Computed values

Compound, Symmetry, Case, experiment, Method, Result
WC-type NbN, P-6m2, at 3 GPa, "NbN (WC type, P-6m2) at ambient pressure: a = 2.95, c = 2.772 Å (N-deficient, NbN0.80-NbN0.90); NbN (phase not stated) at ambient pressure: density = 8.47 g/cm³", GGA-PBEsol, cell parameter a 2.926 Å; lattice parameter c 2.849 Å; volumetric mass density 8.404 g/cm^3; mean NN distance 2.210 Å; shortest Nb–X distance (X in the first shell) 2.210 Å; maximum distance from Nb to its first-shell neighbors 2.210 Å
cubic BaF2, Fm-3m, at 6 GPa, "BaF2 (Fm-3m) at ambient pressure: a = 6.19 Å; BaF2 (cubic, Fm-3m) at ambient pressure: density = 4.83 g/cm³ (298 K)", GGA-PBEsol, cell parameter a 5.971 Å; volumetric mass density 5.471 g/cm^3; mean NN distance 2.585 Å; shortest Ba–X distance (X in the first shell) 2.585 Å; maximum distance from Ba to its first-shell neighbors 2.585 Å; dilatation ΔV/V -7.635 %
rhombohedral aluminum carbide, -, "biaxial ε∥ = -1%, (0001) plane", "unstrained Al4C3 (D71, R-3m): a = 3.33, c = 24.94 Å; unstrained Al4C3 (hexagonal, R-3m): density = 2.99 g/cm³", GGA-PBEsol, cell parameter a 3.304 Å; lattice parameter c 25.06 Å; volumetric mass density 3.027 g/cm^3; mean NN distance 1.958 Å; shortest Al–X distance (X in the first shell) 1.919 Å; maximum distance from Al to its first-shell neighbors 2.179 Å
c-boron arsenide, -, -, "a = 4.777 Å, density = 5.22 g/cm³ (zincblende, 300 K)", GGA-PBEsol, cell parameter a 4.778 Å; volumetric mass density 5.222 g/cm^3; mean NN distance 2.069 Å; shortest B–X distance (X in the first shell) 2.069 Å; maximum distance from B to its first-shell neighbors 2.069 Å
tetragonal LaAgSb₂, No. 129, -, "a = 4.391, c = 10.848 Å (tetragonal ZrCuSi2-type, powder XRD)", GGA-PBEsol, cell parameter a 4.378 Å; lattice parameter c 10.65 Å; volumetric mass density 7.981 g/cm^3; mean NN distance 3.004 Å; shortest Ag–X distance (X in the first shell) 2.844 Å; maximum distance from Ag to its first-shell neighbors 3.095 Å
trigonal ScAl₂N₃, No. 156, uniaxial strain ∥ [0001]: +3%, -, GGA-PBEsol, cell parameter a 3.174 Å; lattice parameter c 8.185 Å; volumetric mass density 3.277 g/cm^3; mean NN distance 1.951 Å; shortest N–X distance (X in the first shell) 1.928 Å; maximum distance from N to its first-shell neighbors 2.174 Å
hexagonal close-packed lutetium, -, -, "a = 3.505 Å (hcp), density = 9.841 g/cm³ (hexagonal)", GGA-PBEsol, cell parameter a 3.447 Å; lattice parameter c 5.345 Å; volumetric mass density 10.56 g/cm^3; mean NN distance 3.332 Å; shortest Lu–X distance (X in the first shell) 3.332 Å; maximum distance from Lu to its first-shell neighbors 3.447 Å
ZrNb2CN2, I4/mmm, -, -, r²SCAN, cell parameter a 3.194 Å; lattice parameter c 13.45 Å; volumetric mass density 7.673 g/cm^3; mean NN distance 2.202 Å
matlockite-type SrFCl, P4/nmm, -, a = 4.11 Å (E0_1 type), GGA-PBEsol, cell parameter a 4.092 Å; lattice parameter c 6.916 Å; volumetric mass density 4.075 g/cm^3; mean NN distance 2.669 Å
trigonal YAlN₂, No. 156, under an applied pressure of 6 GPa, -, GGA-PBEsol, cell parameter a 3.408 Å; lattice parameter c 5.381 Å; volumetric mass density 4.416 g/cm^3; mean NN distance 1.955 Å; shortest N–X distance (X in the first shell) 1.840 Å; maximum distance from N to its first-shell neighbors 2.022 Å
L12 scandium trialuminide, -, "biaxial ε∥ = +0.8%, (111) plane", "unstrained ScAl3 (L12, Pm-3m): a = 4.106 Å; unstrained ScAl3 (Pm-3m): density = 3.032 g/cm³ (X-ray density)", GGA-PBEsol, cell parameter a 4.089 Å; volumetric mass density 3.059 g/cm^3; mean NN distance 2.880 Å; shortest Sc–X distance (X in the first shell) 2.880 Å; maximum distance from Sc to its first-shell neighbors 2.902 Å; εzz (z normal to the (111) plane) -0.375 %
gamma titanium aluminide, -, uniaxial strain ∥ [110]: -1.6%, "TiAl (tetragonal P4/mmm): a = 2.826, c = 4.074 Å (phase in multiphase Dy-doped Ti-Al alloy, XRD Rietveld refinement); unstrained TiAl (γ, P4/mmm): density = 3.83 g/cm³", GGA-PBEsol, cell parameter a 2.783 Å; lattice parameter c 4.056 Å; volumetric mass density 3.957 g/cm^3; mean NN distance 2.783 Å; shortest Ti–X distance (X in the first shell) 2.783 Å; maximum distance from Ti to its first-shell neighbors 2.841 Å
rutile iridium oxide, -, -, "a = 4.49, c = 3.14 Å (rutile), density = 11.655 g/cm³", GGA-PBEsol, cell parameter a 4.472 Å; lattice parameter c 3.154 Å; volumetric mass density 11.81 g/cm^3; mean NN distance 1.953 Å
body-centered cubic lithium, -, -, "a = 3.5 Å (bcc, 298 K), density = 0.534 g/cm³ (bc cubic, 293 K)", GGA-PBEsol, cell parameter a 3.425 Å; volumetric mass density 0.574 g/cm^3; mean NN distance 2.966 Å; average distance from Li to its 8 nearest neighbors 2.966 Å
defect chalcopyrite cadmium thiogallate, -, under an applied pressure of 3 GPa, "CdGa2S4 (defect chalcopyrite, I-4) at ambient pressure: a = 5.577, c = 10.08 Å (298 K), density = 4.03 g/cm³", GGA-PBEsol, cell parameter a 5.389 Å; lattice parameter c 10.02 Å; volumetric mass density 4.339 g/cm^3; mean NN distance 2.296 Å; shortest Ga–X distance (X in the first shell) 2.263 Å; maximum distance from Ga to its first-shell neighbors 2.271 Å
cubic TiRh₃, No. 221, -, "a = 3.823 Å (AuCu3 type, alloys with 73 to 80 at.% Rh), density = 10.51 g/cm³", GGA-PBEsol, cell parameter a 3.799 Å; volumetric mass density 10.80 g/cm^3; mean NN distance 2.686 Å; average distance from Ti to its 12 nearest neighbors 2.686 Å